DFT results

## NiMn (P4/mmm), +0.75% uniaxial strain along [001]
DFT-PBEsol results
cell volume per atom: 11 Å³/atom
experiment: unstrained NiMn (P4/mmm): volume 11.89 Å³/atom (diffraction)

## WTe2, sheet, -0.5% biaxial strain in its plane
DFT (r2SCAN) results
E_vac − E_CBM: 3.7 eV